Simulation summary

1. thio-LISICON Li4GeS4: SCAN computed direct gap Eg^dir 2.94 eV [experiment: band gap 4.13 eV (orthorhombic)]
2. TaMn2 (P63/mmc): vdW-DF-cx unit-cell edge length a 4.754 angstrom, c 7.827 angstrom [experiment: a = 4.852, c = 7.911 Å (MgZn2 type (C14))]
3. GdPd3 (Pm-3m): LAK E_f -0.77 eV atom⁻¹ [experiment: formation enthalpy -319 kJ/mol (powder, direct synthesis calorimetry)]
4. CdCr2Se4 spinel: PBE+D3 (remark: D3 may have made this false) net magnetic moment μ 0.86 μB per atom [experiment: saturation moment per atom 0.803 μB (spinel)]
5. C-type Gd2O3: DFT (r2SCAN) E_f -3.72 eV atom⁻¹ [experiment: formation enthalpy -434 kcal/mol (298 K)]
6. rock-salt NaBr (Fm-3m), on the r2SCAN+rVV10 structure: r²SCAN+rVV10 with independent particles and HSE06's gap electronic contribution to the dielectric constant 2.86 [experiment: electronic permittivity 2.6]
7. Rh2O3 (R-3c): r²SCANh E_f -0.95 eV atom⁻¹ [experiment: Rh2O3 (phase not stated): formation enthalpy -383 kJ/mol (298 K)]
8. beta1-Ni3Si: OFR2 mean atomic volume 10.4 Å^3/atom
9. wakefieldite (YVO4): PBE+U unit-cell edge length a 7.189 angstrom, c 6.322 angstrom [experiment: a = 7.116, c = 6.287 Å (powder XRD)]
10. periclase (MgO): B3LYP unit-cell edge length a 4.223 angstrom [experiment: a = 4.212 Å (periclase)]
11. goslarite (ZnSO4·7H2O): r²SCAN+D3 computed direct gap Eg^dir 5.62 eV
12. NbS2Cl2 (C2/m), on the r2SCAN+rVV10 structure: hybrid DFT (HSE06) (remark: it relaxed far from the starting structure) computed band gap 2.40 eV [experiment: band gap 1.89 eV (single crystal, 298 K, indirect, optical absorption)]